First-principles data

According to r2SCAN+U, the ZnNiTcO4(001) surface in C2221, no. 20 (on: cation) has an adsorption energy of CO on a metal or metalloid ion of -1.13 eV.

At the DFT-r2SCAN level, Y2Rh6Si in Fm-3m, no. 225 shows a bulk modulus of 176 GPa.

At the DFT-HSE06 level, LaSe2 in P21/c shows a calculated band gap of 0.67 eV. Measurements on LaSe2 (P21/c) find a band gap of 1.06 eV (film, optical transmission).

According to DFT-r2SCAN, the Ca3(AsO4)2(20-1) surface in C2/c, no. 15 has an ionization potential of 7.25 eV.

At the DFT-r2SCAN level, Tm6CuSb2 in P-62m, no. 189 shows a formation energy of -0.68 eV/atom.

According to DFT-r2SCAN, TaNiAl in F-43m has a volume of 15.7 Å³/atom.

At the DFT-HSE06 level, K8HfMo6O24 in P21/c, no. 14 shows a calculated band gap of 5.58 eV.

According to r2SCAN+rVV10, Li4Bi3SbSe8 in R-3m, no. 166 has a magnetic moment of 0.00 μB/atom.